## tetragonal CCoMgY2 [P4/mmm, No. 123], substitutional Pd impurity at the Co site (Pd_Co), Pd doping level: 16.7%
r²SCAN results
lattice constant a: 5.075 Å
lattice constant c: 3.712 Å
mean distance from the doped site to its 2 nearest neighbours: 2.028 Å
change in volume per atom: 1.413 %

## hexagonal BCr5Si3 [P63/mcm, No. 193], substitutional Ge impurity at the Si site (Ge_Si), substituted fraction x = 1/12
GGA-PBEsol results
lattice constant a: 6.956 Å
lattice constant c: 4.649 Å
mean distance from the doped site to its 13 nearest neighbours: 2.605 Å
change in volume per atom: 0.671 %

## monoclinic La2Te5 [P21/m, No. 11], substitutional P impurity at the Te site (P_Te) (site 5 of 5), substituted fraction x = 1/20
r2SCAN+D3(BJ) results
lattice constant a: 4.457 Å
lattice constant b: 4.447 Å
lattice constant c: 22.66 Å
mean distance from the doped site to its 6 nearest neighbours: 3.159 Å
change in volume per atom: -0.360 %

## trigonal ordered In0.25Ga0.75Se0.5S0.5 [P-3m1, No. 164]
r2SCAN+D3(BJ) results
lattice constant a: 3.726 Å
lattice constant c: 32.15 Å

## orthorhombic MgGeN2 [Pna21]
r²SCAN results
lattice constant a: 5.499 Å
lattice constant b: 6.602 Å
lattice constant c: 5.171 Å
experimental value: a = 5.494, b = 6.611, c = 5.166 Å (wurtzite-derived orthorhombic, powder, on the paper's own axes)

## CoSb2-type rhodium diphosphide
r²SCAN results
lattice constant a: 5.766 Å
lattice constant b: 5.810 Å
lattice constant c: 5.858 Å
density: 6.039 g/cm³
mean distance to the nearest neighbour: 2.252 Å
β of the conventional cell: 112.5 °
experimental value: a = 5.74, b = 5.79, c = 5.83 Å (powder, on the paper's own axes), density 6.053 g/cm³ (arsenopyrite, 298 K)

## orthorhombic AlGa2N4Y [Pmm2, No. 25], substitutional S impurity at the N site (S_N) (next to 2 Al and 2 Ga), S doping level: 25%
r²SCAN results
lattice constant a: 3.467 Å
lattice constant b: 6.902 Å
lattice constant c: 5.008 Å
mean distance from the doped site to its 4 nearest neighbours: 2.470 Å
change in volume per atom: 19.57 %

## orthorhombic AsBi3S6 [Cmc21, No. 36]
HSE results
lattice constant a: 10.89 Å
lattice constant b: 13.70 Å
lattice constant c: 7.086 Å